First-principles data

Compound, Symmetry, System, Theory, Result, measured
AlGa2SbAs2, P3m1, -, DFT (PBEsol), lattice constant a 4.117 Å; lattice constant c 10.11 Å; density 4.903 g/cm³; mean distance to the nearest neighbour 2.483 Å; shortest distance from As to its first shell of neighbours 2.443 Å; longest distance from As to its first shell of neighbours 2.498 Å, -
NiCO3, R-3c, "+1% (0001) biaxial strain, out-of-plane dimension fixed", r2SCAN meta-GGA, calculated band gap 3.0 eV, -
ZrNbCN, R3m, -, optB88-vdW, density of states within about 0.2 eV of the Fermi level 0.333 states/eV per atom; mean Fermi velocity 6.613 10⁵ m/s, -
Ga2TeSe, P63mc, -, DFT-LDA, hole mass (harmonic mean over directions) 0.129 m_e; shear modulus (Hill average) 18.15 GPa; Young's modulus (Hill average) 45.40 GPa; elastic constant C11 86.09 GPa; elastic constant C12 22.15 GPa, -
LuGaAl2O6, R3, -, DFT (PBE), lowest optical phonon at the zone centre (negative if imaginary) 141.7 cm⁻¹; mean electronic relative permittivity 3.940; long-wavelength refractive index (mean over directions) 1.985; birefringence (extraordinary less ordinary index) -0.008, -
HgSO4, F-43m, -, r2SCAN meta-GGA, calculated band gap 2.0 eV, "HgSO4 (Pmn21): band gap = 4.13 eV (298 K, UV-Vis-NIR transmittance)"
SiSn, P63mc, -, DFT (PBE), bulk modulus 56 GPa, -
SnSi4Ge5, I-4m2, -, GFN1-xTB (tight binding), elastic constant C33 105.3 GPa; elastic constant C44 39.23 GPa; Poisson's ratio (Hill average) 0.304; Vickers hardness (empirical estimate) 5.038 GPa; longitudinal speed of sound in a polycrystal 5.361 km/s; transverse speed of sound in a polycrystal 2.847 km/s, -